Computed values

formula, symmetry, system, functional, remark, calculated energy gap [eV], expt.
Fe2 Mn1 Ni1, P4/mmm, "(001) plane strained biaxially by +1.6%, remaining dimensions unchanged", vdW-DF-cx, doubtful, 0.00, -
Br1 F1 N2 Sr4, R-3m, -, HSE06, -, 2.67, -
A15 Nb3Au, -, -3% (111) biaxial strain, r2SCAN, -, 0.00, "unstrained Nb3Au (Pm-3n): band gap 0 eV (a metal, no gap)"
Cu1 La3, Cmcm, -, LDA, -, 0.00, -
Ca2 Cu1 O6 W1, C2/m, -, HSE06, -, 3.15, -
Ag1 Au1 Mg1, I4mm, -, HISS, -, 0.00, -
S1 Sb4 Se3 Te2, R3m, -, r2SCAN+D3(BJ), -, 0.47, -
HoY2O4I, P4/mmm, on the lattice of HoBi2O4I, HSE06, -, 2.86, -
Ge2 I6 Mg1, C2/m, -, HSE06, -, 2.92, -
H4 In4 Li3 Rb1, Pm, -, HSE06, -, 0.56, -
C26H8F4N4S2, P21/c, pressure: 1 GPa, TASK, -, 0.41, -
C10H8Br2F2Sb2Pd, P-1, -, HSE06, -, 0.00, -